Calculated properties

According to DFT (PBEsol), Al1 Ga1 O3 in R-3 has a formation enthalpy of -2.5 eV/atom.
Experimentally, RuTe2 (pyrite type, Pa-3) has a formation enthalpy of -179 kJ/mol, or -0.618 eV/atom (298 K). According to PET-OMat-S (machine-learned potential), orthorhombic RuTe2 has a formation enthalpy of -0.3 eV/atom.
According to DFT (LDA), Ga1 In1 La2 O6 in R-3 has a formation enthalpy of -2.9 eV/atom.
According to DFT (PBEsol), Sn2GeC in P-4m2 has a formation enthalpy of 0.6 eV/atom.
According to DFT (r2SCAN), Hf1 N5 Nb2 W1 Zr1 in Imm2 (remark: doubtful: it includes the strain energy of another functional's geometry) has a formation enthalpy of -1.3 eV/atom.
According to AM05, Mn2Te3 in R-3 (remark: doubtful: it includes the strain energy of another functional's geometry) has a formation enthalpy of -0.1 eV/atom.
At the DFT (PBE) level, Cd1 Mg1 Te2 in I-42d shows a formation enthalpy of -0.7 eV/atom.
According to DFT (PBEsol), O6 Sc2 Sn1 Zn1 in P-6m2 has a formation enthalpy of -2.5 eV/atom.
According to PET-MAD-S 1.6 (machine-learned potential), Al1 As2 In4 Sb3 in R3m has a formation enthalpy of -0.3 eV/atom.
At the PBE+D3(BJ) level, Mo2 Se7 Ta2 Te1 in Pm shows a formation enthalpy of -0.7 eV/atom.
According to DFT (PBEsol), Al1 Au1 Se1 Te1 in P4/nmm has a formation enthalpy of -0.2 eV/atom.
At the DFT (PBEsol) level, O6 Ti1 Zr2 in Immm shows a formation enthalpy of -3.3 eV/atom.
At the DFT (PBEsol) level, Hf1 Nb2 O9 Sr3 in P-3m1 shows a formation enthalpy of -3.1 eV/atom.
At the DFT (r2SCAN) level, CoPt2NiSi2 in R3m shows a formation enthalpy of -0.1 eV/atom.
At the vdW-DF-cx level, Ga1 In3 S6 in R3 shows a formation enthalpy of -0.7 eV/atom.
According to SevenNet-0 (machine-learned potential), SrAgMnAs2 in I-4m2 has a formation enthalpy of -0.5 eV/atom.
According to DFT (PBE), Ta2WRu9 in P4/mmm (remark: doubtful: it includes the strain energy of another functional's geometry) has a formation enthalpy of -0.1 eV/atom.
According to MACE-MPA-0 (machine-learned potential), Cr1 Nb1 Si1 in P-62m has a formation enthalpy of -0.5 eV/atom.
According to PBEsol+D3(BJ), MgCdZn2S4 in P3m1 (remark: doubtful: it includes the strain energy of another functional's geometry) has a formation enthalpy of -0.9 eV/atom.
According to DFT (PBE), W3MoO12 in I4mm (remark: doubtful: it includes the strain energy of another functional's geometry) has a formation enthalpy of -2.1 eV/atom.
At the PET-MAD-S 1.6 (machine-learned potential) level, C6 Ge1 Sn3 in Cm shows a formation enthalpy of 0.9 eV/atom.
According to DFT (LDA), Al2 Cu1 Rh1 in P4mm (remark: doubtful: it includes the strain energy of another functional's geometry) has a formation enthalpy of -0.5 eV/atom.
According to MS2, Cd1 Mg3 Se2 Te2 in Pmmm has a formation enthalpy of -0.9 eV/atom.
According to DFT (PBEsol), O4 Si1 Ti1 in P6_3mc (remark: doubtful: it includes the strain energy of another functional's geometry) has a formation enthalpy of -2.9 eV/atom.
According to DFT (PBEsol), Ge1 Si3 Ta1 Ti3 in Pm has a formation enthalpy of -0.7 eV/atom.
At the revTPSS level, cubic Ba2BiTaO6 in Fm-3m (remark: doubtful: it includes the strain energy of another functional's geometry) shows a formation enthalpy of -2.6 eV/atom.
At the DFT (PBE) level, CoAg in R-3m shows a formation enthalpy of 0.4 eV/atom.
At the DFT (r2SCAN) level, Be1 La2 Sb2 Te1 in P-6m2 shows a formation enthalpy of -0.8 eV/atom.
At the DFT (PBE) level, As1 Ni1 V4 in P4/mcc shows a formation enthalpy of -0.1 eV/atom.
Measurements on MnTe2 (Pa-3) find a formation enthalpy of -124.7 kJ/mol, or -0.4308 eV/atom (powder, 298 K, EMF with liquid electrolyte). According to DFT (LDA), 1T-MnTe2 has a formation enthalpy of -0.1 eV/atom.
According to MS2, TiGeO4 in Cmmm (remark: doubtful: it includes the strain energy of another functional's geometry) has a formation enthalpy of -2.5 eV/atom.
According to PBE+D3(BJ), LiSb2NbO6 in P4mm has a formation enthalpy of -1.7 eV/atom.